How well do first-principles methods describe KAlH4 (Pnma)?

### Density
| source | value | notes |
|---|---|---|
| r2SCAN+rVV10 | 1.32 g/cm³ | calculated |
| r²SCAN | 1.28 g/cm³ | calculated |
| lab | 1.24 g/cm³ | - |

### Volume
| source | value | notes |
|---|---|---|
| r2SCAN+rVV10 | 14.67 Å³/atom | calculated |
| r²SCAN | 15.17 Å³/atom | calculated |
| lab | 16.02 Å³/atom | diffraction |

### Formation energy
| source | value | notes |
|---|---|---|
| r2SCAN+rVV10 | -0.279 eV/atom | calculated |
| the RPA on formation and cohesion (on r2SCAN's orbitals) | -0.3 eV/atom | calculated |
| r²SCAN | -0.274 eV/atom | calculated |
| lab | -183.7 kJ/mol, or -0.3173 eV/atom | formation enthalpy, single crystal, 298 K |
| lab | -166.6 kJ/mol, or -0.2878 eV/atom | formation enthalpy |

### Highest zone-center phonon (calculated without LO-TO splitting)
| source | value | notes |
|---|---|---|
| r²SCAN | 1845 cm⁻¹ | calculated |
| lab | 1779 cm⁻¹ | Raman |